DFT results

Formula & Symmetry & System & experimental value & Method & Remark & Result \\
\hline
Fe3Ni2 & P4/mmm & +1.2% biaxial strain in the (001) plane & - & EAM (force field) & doubtful: it relaxed to a cell whose proportions differ from the given one's by over 8% & volume 11 Å³/atom \\
tetragonal palladium(II) oxide & P42/mmc, No. 131 & - & - & DFT (r2SCAN) & - & elastic constant C44 26.52 GPa; Poisson's ratio (Hill average) 0.405; longitudinal speed of sound in a polycrystal 5.326 km/s; transverse speed of sound in a polycrystal 2.126 km/s; elastic Debye temperature 308.6 K \\
Sc5AlN6 & C2/m & +1% uniaxial strain along [100], other dimensions held & - & DFT (PBE) & doubtful: the gap is so narrow that the bands may be inverted & mean electron mass 0.26 m_e \\
SnSe2 (tin(IV) selenide) & I-42d, No. 122 & - & SnSe2 (trigonal, P-3m1): density = 6.01 g/cm³ & DFT (PBE) & - & density 4.466 g/cm³; mean distance to the nearest neighbour 2.573 Å; lattice constant a 6.271 Å; lattice constant c 10.46 Å; mean distance from the Sn site to its 4 nearest neighbours 2.573 Å \\
Ga2NP & P3m1, No. 156 & -1.5% uniaxial strain along [11-20] & - & PET-OMat-S (machine-learned potential) & - & volume 16 Å³/atom \\
w-boron nitride & - & - & BN (hexagonal, P63/mmc): band gap = 5.9 eV (direct) & non-SCC DFTB (tight binding) & - & calculated band gap 8.8 eV \\
zincblende cadmium telluride & - & - & longitudinal speed of sound = 3.35 km/s (zincblende), transverse speed of sound = 1.7 km/s (zincblende, 300 K), Debye temperature = 161 K (calorimetric, low-temperature heat capacity) & PET-OMat-S+D3(BJ) (machine-learned potential) & - & longitudinal speed of sound in a polycrystal 2.962 km/s; transverse speed of sound in a polycrystal 1.295 km/s; elastic Debye temperature 133.4 K \\
příbramite (copper antimony diselenide) & Pnma, No. 62 & - & formation enthalpy = -98.49 kJ/mol (powder, 298 K, EMF) & PBE+D3(BJ) & - & energy of formation -0.2 eV/atom \\